Computed values

Li2 Rh7 Sr3 (space group #166) was studied in r²SCAN, where its volume equals 18 Å³ per atom.

Y2ThCu4 (space group P-1) was studied in r²SCAN, where its volume equals 20 Å³ per atom.

Within r²SCAN, delafossite LaCuO₂ (space group #166) is found to have a volume of 18 Å³ per atom. Experiment gives it a volume of 18.10 Å³/atom (diffraction).

Al1 O2 Tl1 (space group #155) was studied in r²SCAN, where its volume equals 15 Å³ per atom. In the lab, Al1 O2 Tl1 (R-3m) shows a volume of 14.90 Å³/atom (diffraction).

Ac1 Bi1 Pd1 Sb1 (space group #129) was studied in r²SCAN, where its volume equals 29 Å³ per atom.

Within r²SCAN, CuBSeS (space group Cc) is found to have a volume of 15 Å³ per atom.

F8 Hg1 Mg1 Na4 (space group #2) was studied in r²SCAN+rVV10, where its volume equals 13 Å³ per atom.

Within r²SCAN, Ga2 La1 Ni1 (space group #63) is found to have a volume of 19 Å³ per atom.

Within r²SCAN, C3 Mo1 N2 Ti4 (space group #166) is found to have a volume of 10 Å³ per atom.

Within r²SCAN, Ba6 P3 Pt3 Sr2 (space group #146) is found to have a volume of 32 Å³ per atom.

Li₂ZnCl₄ (lithium tetrachlorozincate) (space group #121) was studied in r²SCAN, where its volume equals 23 Å³ per atom. In the lab, Li2ZnCl4 (Fd-3m) shows a volume of 19.77 Å³/atom (diffraction).

Ir2 Pa1 Si2 (space group #139) was studied in r²SCAN, where its volume equals 16 Å³ per atom.